Simulation summary

| formula | symmetry | theory | remark | calculated bandgap [eV] | observed |
|---|---|---|---|---|---|
| Al1 Ga1 Zn1 | P3m1 | DFT-r2SCAN | - | 0.00 | - |
| Be1 Te2 Zn1 | I-42d | DFT-HSE06 | - | 2.78 | - |
| NaCl-type tin selenide | - | DFT-HSE06 | without spin-orbit coupling | 0.00 | SnSe (orthorhombic layered, Pnma): band gap 0.98 eV (80 K, optical absorption) |
| LiGeBS4 | I-4 | DD-r2SCANH with spin-orbit coupling | - | 4.20 | - |